Simulation summary

According to r2SCAN+D4, a neutral H interstitial in MgHgSeTe (space group R3m) (28-atom cell, from the pure elements) (remark: doubtful: it includes the strain energy of another functional's geometry) has an E_form of 1.50 eV. According to PBE+D3(BJ), BeBr₂ (space group Ibam, #72) has a one-third of the trace of the high-frequency dielectric tensor of 3.121 and a polarization-averaged long-wavelength refractive index of 1.767. According to HSEsol, ordered Sn₀.₇₅Ge₀.₂₅O₂ (space group Immm, #71) has a computed maximum bandgap in the neighbourhood of the Fermi energy of 2.216 eV and a computed HOMO-LUMO gap of 2.216 eV. At the GGA-PBE level, B substituting for Si in GeSiO4 (space group I-4) (1 in 5) shows a unit-cell edge length a of 4.958 Å, a lattice constant c of 7.452 Å, an avg. dopant–NN distance (4 neighbors) of 1.468 Å and a lattice volume change on a per-atom basis of -4.201 %. According to LDA, InGa2AlAsN3 (space group Cm) has a DOS near E_F (about ±0.4 eV) of 0.083 states/eV per atom. According to GGA-PBE, the (110) B2 TiCo surface (space group Pm3̄m, #221) (4.2 Å film) has an electron work function of 4.05 eV. According to LDA, ordered ZrS₀.₅Se₁.₅ (space group Cm, #8) (remark: doubtful: it includes the strain energy of another functional's geometry) has a formation energy per atom of -1.42 eV/atom. According to GGA-PBEsol, GaIn₄As₂Sb₃ (space group R3m, #160) has a lowest zone-center optical phonon frequency (negative if imaginary) of 25.93 cm-1. According to LDA, a nanosheet of Ge₃Sb₆SeS₂Te₉ (remark: doubtful: it includes the strain energy of another functional's geometry) has a formation energy per atom of -0.13 eV/atom. At the GGA-PBEsol level, GaIn₄Sb₂As₃ (space group Cm, #8) shows an average volume per atom of 29.3 A^3/atom. At the r²SCAN level, GeScBiTe₄ (space group I4̄m2, #119) (remark: doubtful: the cell and its end members may not have kept one structure) shows a mixing enthalpy with respect to I4̄m2 GeSc₂Te₄ and I4̄m2 GeBi₂Te₄ of 18.52 meV atom⁻¹. At the GGA-PBEsol level, the (001) MoTi₂Si₆ surface (space group C222, #21) (19.4 Å film) shows a DOS near E_F (about ±0.2 eV) of 0.516 states/eV per atom. At the GGA-PBEsol level, the (001) surface of RhCo (space group C2/m) (15.8 Å film) shows an electron work function of 4.93 eV. At the r²SCAN level, a thin film exposing the (110) face of SrTe (about 9 Å thick) shows an ionization potential (IP) of 4.37 eV. At the r2SCAN+D3(BJ)-ATM level, SnS2 (space group P42/nmc) shows a one-third of the trace of the high-frequency dielectric tensor of 5.710 and a polarization-averaged long-wavelength refractive index of 2.390. As measured, SnS2 (P-3m1) has an electronic permittivity of 5.7 (along c) and a refractive index of 2.16 (at 589 nm, least principal value). According to PET-OMat-S (machine-learned potential), the (010) ordered MgSe₀.₂₅Te₀.₇₅ surface (space group Cm, #8) (4.5 Å film) has a surface energy σ of 0.26 J/m². At the SevenNet-l3i5 (machine-learned potential) level, the V_Pb (q = 0) defect in PbCdTi₂ (space group I4/mmm, #139) (32-atom cell, from the pure elements) shows an E_form of 1.59 eV. At the r2SCAN+D3(BJ) level, a nanosheet of 1T-TaS₂ (1 layer) shows an average nearest-neighbor distance of 2.467 Å, a thickness between the outermost atoms of 3.027 Å and a unit-cell edge length a of 3.374 Å. According to GGA-PBE, the (100) surface of KMgSb (space group P4/nmm) (19.4 Å film) has an ionization potential (IP) of 3.64 eV. According to GGA-PBEsol, the (001) ZrO₂ surface (space group Pnma, #62) (19.4 Å film) has an average nearest-neighbor distance of 1.991 Å, a film thickness (nucleus to nucleus) of 17.84 Å and a minimum atomic pair distance r_min of 1.938 Å. According to SevenNet-0 (machine-learned potential), the (001) AlGaCu₂O₄ surface (space group Pnnm, #58) (7.3 Å film) has a surface energy σ of 1.00 J/m². At the GGA-PBE level, a neutral Hf vacancy in Hf2Ge (space group I4/mcm) (24-atom cell) shows a DOS near E_F (about ±0.4 eV) of 0.674 states/eV per atom. According to HSE03, a nanosheet of SnHfS₂SeTe has a computed band gap of 0.00 eV. At the PBE+D3 level, the (112̄0) ordered In₀.₅Ga₀.₅Sb surface (space group P3m1, #156) (6.7 Å film) (remark: doubtful: it includes the strain energy of another functional's geometry) shows a surface energy σ of 0.48 J/m².